Simulation summary

The (11-20) face of SnSiC2 (space group No. 186) (8.4 Å film) was studied in GGA-PBEsol (remark: doubtful: it includes the strain energy of another functional's geometry), where its surface formation energy equals 1.87 J m-2. Within PBEsol+D3(BJ), the (110) face of Ga2InN3 (space group No. 36) (9.9 Å film) is found to have an electron affinity χ of 4.48 eV. Within DFT-LDA, CrMgK2F6 (space group No. 139) is found to have a largest on-site spin moment of 3.947 μ_B. Bromine on the tellurium site (3-fold site) in PbSb2Te4 (space group No. 166) (1 in 16) was studied in r²SCAN+rVV10, where its energy of substitution equals -0.06 eV. The (010) face of Mo3WN2 (space group No. 44) (8.5 Å film) was studied in GGA-PBE, where its surface formation energy equals 2.00 J m-2. The (10-10) face of 1T-nickel ditelluride (6.7 Å film) was studied in GGA-PBEsol (remark: doubtful: the k-mesh, or the interpolation on it, may be too coarse), where its density of electronic states g(E) within roughly 0.2 eV on either side of the Fermi level equals 0.352 states/eV per atom. The (10-11) face of PtTe (space group No. 166) (6.8 Å film) was studied in PW91, where its density of electronic states g(E) within roughly 0.2 eV on either side of the Fermi level equals 0.452 states/eV per atom. TaNbP2 (space group Pc) was studied in GGA-PBE (remark: doubtful: it includes the strain energy of another functional's geometry), where its excess enthalpy over a mechanical mixture of I41md NbP and I41md TaP equals -1.143 meV/atom. Zirconium on the niobium site in A15 triniobium germanide (1 in 24) was studied in r2SCAN meta-GGA, where its length of lattice vector a equals 5.160 Å, its mean dopant-site bond length (CN = 14) equals 3.031 Å and its per-atom volume change ΔV/V0 equals 0.786 %. Within GGA-PBE, lithium aluminum disulfide (space group No. 122) is found to have a ΔEf of -1.29 eV/atom. The (110) surface of BeNi (space group Pm-3m) (5.5 Å film) was studied in r²SCAN+rVV10, where its calculated band gap equals 0.00 eV. lanthanum orthoniobate (space group No. 88) was studied in GGA-PBE, where its calculated widest band gap in the vicinity of the Fermi level equals 4.146 eV and its calculated electronic gap between occupied and empty levels equals 4.146 eV. As measured, LaNbO4 (monoclinic fergusonite, C2/c) has a band gap of 4.35 eV (powder, UV-vis diffuse reflectance). Within GGA-PBE, zirconium on the tantalum site in lutetium orthotantalate (space group No. 13) (1 in 4) is found to have a length of lattice vector a of 5.046 Å, a b of 5.760 Å, a c-axis length of 5.285 Å, a mean dopant-site bond length (CN = 6) of 2.121 Å and a per-atom volume change ΔV/V0 of 1.645 %. Within LAK, silicon on the bismuth site in In2GaP2Bi (space group No. 156) (1 in 4) is found to have a density of electronic states g(E) within roughly 0.4 eV on either side of the Fermi level of 0.099 states/eV per atom. In2SeS (space group No. 160) was studied in HSE06@PBE, where its calculated band gap equals 1.04 eV. The (11-20) face of SnSi3 (space group No. 160) (8.1 Å film, hydrogen-capped) was studied in GGA-PBEsol, where its electron affinity χ equals 3.58 eV.